- monoclinic ordered W0.5Mo0.5S1.75Se0.25 (Pm): HSE06@PBE calculated minimum direct band gap 1.827 eV
- monoclinic CdGaSe2Br (P2/m): DFT (PBEsol) (remark: doubtful: the gap is so narrow that the bands may be crossed or inverted) calculated minimum direct band gap 0.114 eV
- monoclinic ordered Sn0.25Si0.75O2 (C2/m), -1% equibiaxial strain in (010): PBEsol+D3(BJ) calculated minimum direct band gap 3.454 eV
- tetragonal hafnium oxide, -3% equibiaxial strain in (001): rSCAN calculated minimum direct band gap 5.368 eV; vs measured: unstrained HfO2 (monoclinic, P21/c): smallest direct gap 5.61 eV (powder, 300 K, diffuse reflectance)
- half-Heusler ZrPdSn: HSE06 hybrid DFT calculated minimum direct band gap 1.444 eV
- GeO (germanium monoxide), 2D sheet: HSE06 hybrid DFT calculated minimum direct band gap 3.367 eV
- tetragonal BaLaGaO4 (I4mm): GW (G0W0 from PBE) calculated minimum direct band gap 5.043 eV
- KLaSn2O6 (Fm-3m): PBE0@PBE calculated minimum direct band gap 4.023 eV
- tetragonal ordered Sn0.5Ge0.5O2 (I-4m2), uniaxially strained by +2.4% along [001], zero transverse strain: HSE06@PBE calculated minimum direct band gap 2.851 eV
- monoclinic ordered Sn0.5Ge0.5Se0.25Te0.75 (Cm), +0.8% axial strain in the [001] direction: HSE06@PBE calculated minimum direct band gap 0.687 eV
- orthorhombic ordered Ga0.75Al0.25P (Pmm2): GLLB-SC calculated minimum direct band gap 2.645 eV
- Pb2SSe (R-3m), +4.5% biaxial strain in the (0001) plane, other dimensions held: HSE06 hybrid DFT calculated minimum direct band gap 1.011 eV; vs measured: unstrained PbS0.5Se0.5 (alloy, Fm-3m): band gap 0.33 eV (300 K)
- trigonal ordered In0.5Al0.5P (P3m1): GW (G0W0 from LDA) calculated minimum direct band gap 2.117 eV; vs measured: In0.5Al0.5P (zincblende random alloy, F-43m): smallest direct gap 2.6 eV (film, low-temperature optical absorption)
- monoclinic GeSi2N4 (Pm), +1.5% axial strain in the [100] direction: DFT (PBE) calculated minimum direct band gap 3.470 eV
- rhombohedral bismuth ferrite (R3c), pressurized to 2.5 GPa: DFT (PBEsol) calculated minimum direct band gap 0.784 eV
- CuBiSbCl (P3m1): HSEsol calculated minimum direct band gap 1.353 eV